InTaSe4 (P2/c), +1% uniaxial strain along [100] by PET-OMat-S (machine-learned potential) => cell volume per atom 25.7 Å^3/atom
In2Al2SbAs3 (P-4m2), +1.5% uniaxial strain along [001] by r2SCAN meta-GGA => cell volume per atom 27.1 Å^3/atom
γ-potassium nitrate by r2SCAN meta-GGA => cell volume per atom 14.9 Å^3/atom [measured: volume = 15.92 Å³/atom (diffraction)]
zincblende boron nitride by DFT-LDA => cell volume per atom 5.7 Å^3/atom [measured: volume = 5.91 Å³/atom (diffraction)]
Cu2InGaSe4 (I-4) by WC => cell volume per atom 23.9 Å^3/atom
Ta4CN (P-3m1) by AM05 => cell volume per atom 13.4 Å^3/atom
InZn2 (I4/mmm) by DFT (PBEsol) => cell volume per atom 17.9 Å^3/atom
C2CdN2S2 (P2_1/c) by rVV10 => cell volume per atom 18.5 Å^3/atom
NaPdO6Br (P312) by r2SCAN+D3(BJ)-ATM => cell volume per atom 12.1 Å^3/atom
Nb3Ir (Pm-3n), +0.5% biaxial strain in the (001) plane by HSE06 hybrid DFT => cell volume per atom 17.0 Å^3/atom [measured: unstrained Nb3Ir (Pm-3n): volume = 16.89 Å³/atom (diffraction)]
In4PN2Sb (P-4m2) by DFT (PBEsol) => cell volume per atom 21.8 Å^3/atom
TiCuAl2 (P4/mmm) by DFT (PBEsol) => cell volume per atom 14.3 Å^3/atom
CaMg2Te3 (Immm) by r2SCAN meta-GGA => cell volume per atom 28.4 Å^3/atom
CaAlBiO (P63mc) by DFT (PBEsol) => cell volume per atom 22.2 Å^3/atom
Ca2IrPt3 (R-3m) by PET-OMat-S (machine-learned potential) => cell volume per atom 18.8 Å^3/atom
MgAuIn (F-43m) by HSE06 hybrid DFT => cell volume per atom 22.6 Å^3/atom